compound & symmetry & case & method & calculated bandgap [eV] & experiment \\
\hline
ScHI$_{2}$ & R3m, No. 160 & shear strain of +1.5% between the [1$\bar{1}$00] and [0001] directions & HSE03 & 2.72 & - \\
NiSbSn & R$\bar{3}$m, No. 166 & - & PBEsol & 0.00 & - \\
Nb$_{2}$Fe$_{3}$Mo & R$\bar{3}$m, No. 166 & - & r²SCAN+rVV10 & 0.00 & - \\
Sn4S3Se & Amm2 & - & LDA & 0.18 & SnS0.75Se0.25 (alloy, orthorhombic, Pnma): smallest direct gap 1.2 eV (film, UV-Vis transmission) \\